DFT results

Ge3La3Y2 (space group No. 193) by DFT-r2SCAN => average lanthanum spin moment with its induced spin polarisation included 0.64 Bohr magnetons, average yttrium spin moment with its induced spin polarisation included 0.27 Bohr magnetons
Cu2FeZn8 (space group No. 12) by DFT-r2SCAN => electric field gradient (EFG) V_zz at iron nuclei 1.12 ×10²¹ V/m², EFG asymmetry parameter η at the Fe site 0.29, electric field gradient (EFG) V_zz at copper nuclei 0.78 ×10²¹ V/m², EFG asymmetry parameter η at the Cu site 0.53, Cu quadrupolar coupling constant C_Q (absolute value) 4.16 MHz, highest nuclear quadrupole resonance frequency of copper 2.18 MHz
NbMnAs (space group Pnma) by DFT-r2SCAN (remark: metallic, and in good metals electrons carry most of the heat) => B/G 1.91, speed of sound (longitudinal) 5.69 km/s, shear sound velocity 3.16 km/s, Debye sound velocity v_D 3.52 km/s, characteristic Debye temperature Θ 424 K, minimum lattice thermal conductivity κ_min 1.1 W/(m K)
NaNiPuSe3 (space group No. 63) by DFT-r2SCAN => ΔH_f -1.24 eV/atom
CaPt2Y (space group No. 38) by DFT-r2SCAN => L* 77, a* -1, b* coordinate in CIELAB colour space 2, C* 2
MnPdRhSe4 (space group No. 8) by DFT-r2SCAN => elastic stiffness constant C11 88.3 GPa, elastic stiffness constant C12 47.9 GPa, elastic stiffness constant C13 44.5 GPa, elastic stiffness constant C22 127 GPa, elastic stiffness constant C23 61.7 GPa, elastic stiffness constant C33 105 GPa
Cl4MnTl2 (space group No. 11) by r²SCAN+U+rVV10 => m_e*[010] 0.54 m_e, electron effective mass at 17° from [10−1] 0.61 m_e, electron effective mass at 2° from [101] 0.80 m_e
Ga5La4Pt2 (space group No. 10) by DFT-r2SCAN => minimum Ga–Ga interatomic distance 2.67 Å, nearest-neighbour Pt–Ga distance 2.70 Å, nearest-neighbour La–Pt distance 2.99 Å
CuInSe4Sn (space group No. 74) by r²SCAN+rVV10 => number of 3d electrons per copper atom in filled states 9.7, mean energy of the filled copper 3d states measured from the valence band edge -1.72 eV, number of 5s electrons per indium atom in filled states 1.0, mean energy of the filled indium 5s states measured from the valence band edge -6.21 eV, number of 5p electrons per indium atom in filled states 1.6, number of 5s electrons per tin atom in filled states 1.3
AgLaRh (space group No. 51) by DFT-r2SCAN => ρλ along the worst axis 24.2 ×10⁻¹⁶ Ω m²
Ga3Zn (space group No. 123) by DFT-r2SCAN => hyperbolic bandwidth 0.00 eV, interband ε_2 averaged over 800–2500 nm 46
Fe3Mn2NiO24P6 (space group No. 1) by DFT-HSE06 => size of the largest magnetic moment inside any iron atomic sphere 4.00 Bohr magnetons, size of the largest magnetic moment inside any manganese atomic sphere 3.49 Bohr magnetons, size of the largest magnetic moment inside any nickel atomic sphere 1.08 Bohr magnetons
MgRu5Ta4 (space group No. 123) by DFT-r2SCAN => ΔH_f -0.42 eV/atom
Se4TeZr (space group No. 12) by r²SCAN+rVV10 => volume 26.9 A^3/atom
MoNiO6Sr2 (space group No. 14) by r²SCAN+U => volume 12.2 A^3/atom [measured: MoNiO6Sr2 (I4/m): volume = 12.16 Å³/atom (diffraction)]
BaO8P2Sb (space group No. 147) by DFT-r2SCAN => energy above the hull (EAH) 82 meV/atom, cohesion energy 5.21 eV/atom, volumetric mass density 4.42 g cm⁻³, DFT+SOC formation energy -2.369 eV/atom
La2AuGe3 (space group Imm2) by DFT-r2SCAN => interband ε_2 at 0.5 eV 32, interband ε_2 at 0.75 eV 29, interband ε_2 at 1 eV 25, interband ε_2 at 1.25 eV 24, interband ε_2 at 1.5 eV 21, interband ε_2 at 2 eV 17
Cu2Mn3O8 (space group C2) by r²SCAN+U => average Bader volume of Cu 10.2 Å^3, average Bader volume of Mn 6.6 Å^3, average Bader volume of O 11.5 Å^3
Na2NpO6V (space group No. 12) by r²SCAN+U => net spin moment 0.00 Bohr magnetons per atom
AlBa3ClSe4 (space group No. 62) by r²SCAN+rVV10 => number of 5p electrons per barium atom in filled states 6.0, mean energy of the filled barium 5p states measured from the valence band edge -12.39 eV, number of 3p electrons per aluminum atom in filled states 1.9, number of 4p electrons per selenium atom in filled states 5.2, mean energy of the filled selenium 4p states measured from the valence band edge -1.43 eV, number of 3p electrons per chlorine atom in filled states 5.8
Co6PtSc12 (space group No. 204) by DFT-r2SCAN => total DOS at the Fermi energy calculated with SOC 0.86 per eV per atom, spin-orbit-corrected cohesive energy E_coh 4.52 eV/atom
SbScSe3 (space group No. 11) by GW (G0W0@r²SCAN) => computed minimum direct energy gap 1.79 eV, quasiparticle renormalization factor Z at the VBM 0.77, quasiparticle renormalization factor Z at the CBM 0.75, computed electronic band gap E_g with SOC included 1.41 eV, computed direct gap E_g,dir with spin-orbit coupling included 1.77 eV
S4Sn3Sr (space group No. 6) by r²SCAN+rVV10 => elastic stiffness constant C46 9.8 GPa
PdPt14Sb (space group Cmmm) by DFT-r2SCAN => L* 88, a* 1, b* coordinate in CIELAB colour space 6, C* 6
CaScSe2 (space group No. 129) by DFT-r2SCAN => hyperbolic bandwidth 0.59 eV, interband ε_2 averaged over 800–2500 nm 7.4
RbLiTiSe3 (space group C2/c) by r²SCAN+rVV10 => volume 25.8 A^3/atom
CsIrHF6 (space group P1) by DFT-r2SCAN => average Bader volume of Cs 35.3 Å^3, average Bader volume of Ir 12.6 Å^3, average Bader volume of H 0.9 Å^3, average Bader volume of F 15.9 Å^3
As2CaRb2Zn (space group No. 72) by r²SCAN+SOC => hole-band spin splitting 0.00 meV, coefficient α of the SOC-induced valence-band spin splitting 0.00 eV Å, spin splitting of the conduction band 0.00 meV, conduction-band spin-splitting coefficient α 0.00 eV Å
Ce4ThO10 (space group I4/m) by r²SCAN+SOC => hole-band spin splitting 0.00 meV, coefficient α of the SOC-induced valence-band spin splitting 0.00 eV Å, spin splitting of the conduction band 0.00 meV, conduction-band spin-splitting coefficient α 0.00 eV Å
Cu6GaSi (space group Pmm2) by DFT-r2SCAN => 3d-projected local density of states at the Fermi level per eV per copper atom 0.11, 4s-projected local density of states at the Fermi level per eV per gallium atom 0.085, 4p-projected local density of states at the Fermi level per eV per gallium atom 0.44, 3p-projected local density of states at the Fermi level per eV per silicon atom 0.40
O6Pb2TeTl2 (space group No. 12) by DFT-r2SCAN => energy above the hull (EAH) 76 meV/atom, cohesion energy 3.70 eV/atom, volumetric mass density 8.20 g cm⁻³, DFT+SOC formation energy -0.964 eV/atom
As2RhRuSr (space group No. 119) by DFT-r2SCAN => N(E_F) 0.36 per eV per atom